According to r2SCAN meta-GGA, hexagonal ZnBaCO<sub>3</sub>F<sub>2</sub> in #176 has an a-axis lattice constant of 4.852 Å, a lattice parameter c of 9.816 Å, a volumetric mass density of 4.990 g/cc and a ⟨d<sub>NN</sub>⟩ of 1.748 Å. When ZnBaCO3F2 (P63/m) is measured, a = 4.852, c = 9.854 Å (diffraction).